According to PBE0, silicon (Si) has a mean atomic volume of 20.1 Å3/atom. Experimentally, it has a volume of 20.02 Å³/atom (300 K, diffraction).
At the revPBE+D3 level, RuO2 in Pa-3 shows a mean atomic volume of 9.5 Å3/atom. Experimentally, RuO2 (P42/mnm) has a volume of 10.46 Å³/atom (diffraction).
According to B3LYP, BaAg2SnS4 in I222 has a mean atomic volume of 27.6 Å3/atom. As measured, BaAg2SnS4 (I222) has a volume of 24.78 Å³/atom (diffraction).
According to LAK, silver(I) chromate (Ag2CrO4) in Pnma (on the r2SCAN structure) has a computed E_g^dir of 1.67 eV.
According to LAK, MAX-phase Ti2GeC has a longitudinal wave velocity v_l of 7.56 km s⁻¹, a transverse speed of sound of 4.57 km s⁻¹ and a T_Debye of 631 K. Experimentally, it has a Debye temperature of 625 K (211 MAX phase, calorimetric).
According to r²SCAN, CrB-type scandium monosilicide in Cmcm has a formation energy per atom of -0.87 eV per atom.
According to PBE+D3, inverse spinel NFO in Imma (remark: D3 may have made this false) has a lattice constant a of 5.853 Å, a b of 5.900 Å and a c of 8.240 Å.
According to HSE06, α-titanium has a lattice constant a of 2.927 Å and a c of 4.632 Å. Experimentally, it has a = 2.95, c = 4.71 Å (hcp).